{"formula": "trigonal InGa3As2Sb2", "sg": "P3m1", "case": "(11-20) face, 10.7 Å film", "xc": "r2SCAN meta-GGA", "E_vac − E_CBM [eV]": 4.01}
{"formula": "rhombohedral Sn4S5Se3", "sg": "R3m", "case": "bismuth replacing tin (next to 3 S and 3 Se), 1 in 8", "xc": "r2SCAN meta-GGA", "theoretical widest DOS gap near the Fermi level EF [eV]": 0.612, "theoretical occupied-unoccupied gap [eV]": 0.000, "observed": "undoped SnS1.25Se0.75 (alloy, P-3m1): optical gap = 1.71 eV (300 K, piezoreflectance)"}